First-principles data

[r²SCAN] FeMnSi2 [P21]: atomic volume = 11.3 A^3/atom
[r²SCAN] LuCo2Al2 [P-3m1]: atomic volume = 16.3 A^3/atom
[r²SCAN] AlPtZr [P-62c]: atomic volume = 17.7 A^3/atom
[HSE06] NaIO4 [P21/c]: atomic volume = 12.8 A^3/atom [measured: NaIO4 (I41/a): volume = 14.18 Å³/atom (diffraction)]
[GGA-PBE] Y2Te3 [P-3m1]: atomic volume = 38.0 A^3/atom
[r²SCAN+D4] Te3I2 [C2/m]: atomic volume = 38.0 A^3/atom
[HSE06] Al2LuLaO6 [R32]: atomic volume = 10.4 A^3/atom
[r²SCAN] TiZnN2 [P3m1]: atomic volume = 10.6 A^3/atom